r2SCAN meta-GGA predicts that orthorhombic Li3AlGeO5 in No. 33 has a bulk modulus B of 85 GPa.
r2SCAN meta-GGA predicts that Mg2NiIrAl in I4mm has a crystal density of 7.24 g/cm3, an energy relative to competing phases of 38 meV per atom, a cohesive energy (E_coh) of 4.25 eV atom⁻¹ and a D(EF) of 0.30 per eV per atom.
r2SCAN+rVV10 gives tetragonal HgBe3Te4 in No. 115 a theoretical energy band gap of 1.2 eV.
r2SCAN meta-GGA predicts that monoclinic HfAs2O7 in No. 4 has a mean atomic volume of 16 Å³/atom.
Experiment gives Dy2O3 (Ia-3) a volume of 15.01 Å³/atom (diffraction). r2SCAN meta-GGA predicts that orthorhombic Dy2O3 in No. 62 has a mean atomic volume of 13 Å³/atom.
DFT (PBEsol) gives a tetragonal Y4GaThS4(110) slab in No. 87 a vacuum work function of 2.5 eV.
r2SCAN meta-GGA gives a triclinic CdAl3PbAs5(23-2) slab in No. 1 a surface energy γ of 0.7 J/m².
r2SCAN meta-GGA predicts that monoclinic CsTiNbVW8Si22N44 in No. 6 has a magnetization M of 0.0 μB/atom.
r2SCAN+rVV10 gives KLiTlMgSbSe4 in R3m a modulus of rigidity of 21 GPa and a Young's modulus E of 53 GPa.
HSE06 hybrid DFT predicts that trigonal Mg11Al2O2(NH)2(CN2)9Cl2 in No. 164 has a theoretical smallest direct band-gap energy Eg,dir of 0.99 eV.
r2SCAN meta-GGA gives rhombohedral Y2Al2C3 in No. 166 a theoretical energy band gap of 0.0 eV.
DFT (PBEsol) gives a hexagonal CaRh3Ga2(11-21) slab in No. 191 a surface energy γ of 1.6 J/m².
a learned potential, on a structure that the potential relaxed and DFT didn't gives Sc2IrTe6 in P-31m a mean atomic volume of the structure optimised with a machine-learned potential and not with DFT of 27.68 Å³/atom, a ΔEf with both energy and relaxation from an ML potential instead of DFT of -0.720 eV atom⁻¹ and a MLP-predicted formation energy with respect to competing phases for a structure relaxed by the MLP only, without DFT of 192 meV per atom.
r2SCAN meta-GGA predicts that an orthorhombic Hf2PtN(150) slab in No. 63 has a vacuum work function of 3.6 eV.
In experiments on CrB (Cmcm), the work function is 3.03 eV (298 K). r2SCAN meta-GGA gives an orthorhombic CrB(010) slab a vacuum work function of 4.3 eV.
In the lab, CoPt (P4/mmm) shows a density of 15.5 g/cm³. r2SCAN meta-GGA gives L11 CoPt a crystal density of 15.75 g/cm3, a cohesive energy (E_coh) of 5.25 eV atom⁻¹ and a D(EF) of 0.872 per eV per atom.